Calculated properties

When the (210) GdIn surface (space group P4/mmm) is calculated with r2SCAN, the work function φ is 3.49 eV. We ran r2SCAN, Reuss's bound at 300 K on Hf3GeN (space group Cmcm) and found that its Reuss bulk modulus K_R at 300 K (r2SCAN) is 174.3 GPa. We ran HSEsol on In3AsSe3 (space group Cm) and found that its theoretical smallest valence-to-conduction band separation at the same k-point is 0.87 eV, its ρ_calc is 5.38 g cm⁻³ and its energy above the convex hull of competing phases is 16 meV atom⁻¹. When the (11-24) LaMgAl4 surface (space group P6/mmm) is calculated with r2SCAN, the E_surf is 1.06 J m⁻². When the (100) Zr4Cu2In5 surface (space group P2/m) is calculated with r2SCAN (remark: on the first side of (100), next to Zr), the E_a(H2* dissociation, r2SCAN) is 0.25 eV and the r²SCAN transition state energy for dissociative chemisorption of H2 is -0.07 eV. We ran r2SCAN on Gd7GaMo12O48 (space group Cm) and found that its heat of formation is -2.60 eV per atom. We ran r2SCAN on CsTlO2 (space group P63/mmc) and found that its hole polaron level above the VBM is 0.77 eV and its STH binding energy is 0.23 eV. When a neutral vacancy on the vanadium sublattice (v_{V}) in Mg2VO3 (space group P-3m1) (μ_V at the V-rich limit) is calculated with r2SCAN+U, the E_form is 1.16 eV. When CdGaBO4 (space group I-4) is calculated with HSE06, the theoretical band gap is 4.28 eV. We ran r2SCAN+U on K3Cr(O2)4 (space group I-42m) and found that its volume is 14.1 Å³ per atom. In experiments on it, the volume is 14.14 Å³/atom (173 K, diffraction). We ran r2SCAN on L21 Rh2FeSn and found that its heat of formation is -0.33 eV per atom. When Ge on P's site in Be2Sn2AsP3 (space group C2) is calculated with the study of a defect (r2SCAN, along one configuration coordinate), the defect emission linewidth (FWHM) at T = 300 K is 0.24 eV and the defect Huang-Rhys factor S is 3.0. We ran rev-vdW-DF2 on Sr2IrZnH (space group R3m) and found that its volume is 24.8 Å³ per atom. We ran r2SCAN+rVV10 on PrInTe2 (space group R-3m) and found that its heat of formation is -1.16 eV per atom. When CaHfO3 (space group R3c) is calculated with HSE06, the theoretical smallest valence-to-conduction band separation at the same k-point is 6.43 eV, the bandgap calculated with spin–orbit coupling (SOC) is 6.36 eV, the ρ_calc is 6.79 g cm⁻³ and the energy above the convex hull of competing phases is 12 meV atom⁻¹. We ran r2SCAN on InGeO3 (space group P-31m) and found that its ρ_calc is 5.35 g cm⁻³, its energy above the convex hull of competing phases is 84 meV atom⁻¹ and its crystal binding energy relative to isolated atoms is 4.60 eV per atom. We ran HSE06 with spin-orbit coupling where it matters, at 300 K on Cd5TeS4 (space group I-4) (carriers: holes) and found that its hole density-of-states effective mass (HSE06) is 0.97 m₀. When Al6Ge5 (space group R-3c) is calculated with HSE06, the theoretical smallest valence-to-conduction band separation at the same k-point is 1.13 eV and the bandgap calculated with spin–orbit coupling (SOC) is 0.78 eV. We ran r2SCAN+rVV10 on the (010) surface of HgN3 (space group P21/c) and found that its E_surf is 0.33 J m⁻². We ran HSE06 on Gd7LuNi8O16 (space group P-1) and found that its heat of formation is -2.48 eV per atom. We ran r2SCAN on Ba3(BO3)(PO4) (space group P63mc) and found that its heat of formation is -3.07 eV per atom. We ran r2SCAN+rVV10 on interstitial Ga in wurtzite CdTe (space group P63mc) and found that its volume change on inserting one Ga atom is 20.5 Å³ and its net spin moment change of the simulation cell after inserting one gallium atom is 0.00 Bohr magnetons. When LaB6 (space group Pm-3m) is calculated with r2SCAN, the ρ_calc is 4.72 g cm⁻³, the energy above the convex hull of competing phases is -183 meV atom⁻¹, the crystal binding energy relative to isolated atoms is 6.50 eV per atom and the Fermi-level density of states is 0.11 per eV per atom. Measurements on it find a density of 4.76 g/cm³ and a cohesive energy of 6.249 eV per atom (atomisation enthalpy at 298 K, laser-induced fluorescence). When ZrTi3N4 (space group Cmmm) is calculated with r2SCAN+rVV10, the volume is 10.1 Å³ per atom. We ran PBEsol on LuAuAl (space group P-62m) and found that its volume is 19.5 Å³ per atom. We ran r2SCAN+rVV10 on the Ca interstitial (Ca_{i}) in In4As3P (space group Pmm2) and found that its volume change on inserting one Ca atom is 34.0 Å³ and its net spin moment change of the simulation cell after inserting one calcium atom is 0.00 Bohr magnetons. We ran r2SCAN on the (001) surface of CoNi3Ge4 (space group Pm) and found that its E_surf is 1.57 J m⁻². When Ba2ZnTeO6 (space group Fm-3m) is calculated with r2SCAN, the volume is 13.5 Å³ per atom. We ran RPBE on the (010) surface of Cu2Au (space group Cmcm) and found that its energy of hydrogen adsorption with the revised Perdew–Burke–Ernzerhof (RPBE) functional is 0.26 eV, its ΔE_ads(OH) at the RPBE level is 0.77 eV and its RPBE adsorption energy difference ΔE_H − ΔE_OH is -0.50 eV. We ran r2SCAN+rVV10 on InAsTe2 (space group R-3m) and found that its net spin moment is 0.00 μ_B/atom. We ran r2SCAN on HoAl2Si2 (space group P-3m1) (remark: 4f moments left out) and found that its net spin moment is 0.00 μ_B/atom. When chalcopyrite ZnGeP2 (space group I-42d) is calculated with derived from HSE06, and from the study of doping limits (r2SCAN, against HSE06's band edges), the separation of the n-type and p-type Fermi-level pinning energies is 1.81 eV.